We ran HSE06 on Heusler InMnNi2 and found that its lattice constant a is 6.116 Å. When it is measured, a = 6.069 Å (cubic L2_1 austenite, powder, 300 K, XRD).
We ran r2SCAN on AgRb2S4V (Fddd, orthorhombic) and found that its lattice constant a is 5.822 Å, its lattice constant b is 13.519 Å and its lattice constant c is 23.390 Å. When it is measured, a = 5.82, b = 13.359, c = 23.184 Å (diffraction, on the paper's own axes).
We ran r2SCAN on CoP (Pnma) and found that its lattice constant a is 5.004 Å, its lattice constant b is 3.259 Å and its lattice constant c is 5.546 Å. In experiments on CoP (Pnma), a = 5.08, b = 3.28, c = 5.59 Å (powder X-ray diffraction, on the paper's own axes).
When InSb2Se4Br (C2/m) is calculated with r2SCAN+D4, the lattice constant a is 21.003 Å, the lattice constant b is 4.008 Å, the lattice constant c is 12.122 Å and the cell angle β is 118.72 degrees. When it is measured, a = 20.772, b = 4.002, c = 11.939 Å (293 K, X-ray diffraction, on the paper's own axes).